Calculated properties

## Li8Sr3Ca3Si4N12 (space group P1)
an estimate of Ce³⁺'s light (PBEsol ΔSCF and a learned potential's force constants) results
Ce(III) luminescence Stokes shift (est.): 0.43 eV
estimated FWHM of each of the two Ce³⁺ emission bands at 300 K: 271 meV

## Ba4Lu3HO7I2 (space group I4mm)
an estimate of Ce³⁺'s light (PBEsol ΔSCF and a learned potential's force constants) results
Ce(III) luminescence Stokes shift (est.): 0.27 eV
estimated FWHM of each of the two Ce³⁺ emission bands at 300 K: 258 meV

## Y3AlSi5ON10 (space group P2), site: Y1
an estimate of Ce³⁺'s light (r²SCAN+U ΔSCF and a learned potential's force constants) results
Ce(III) luminescence Stokes shift (est.): 0.41 eV
estimated FWHM of each of the two Ce³⁺ emission bands at 300 K: 271 meV

## Cs3CaH5 (space group Immm)
an estimate of Ce³⁺'s light (PBEsol ΔSCF and a learned potential's force constants) results
Ce(III) luminescence Stokes shift (est.): 0.43 eV
estimated FWHM of each of the two Ce³⁺ emission bands at 300 K: 378 meV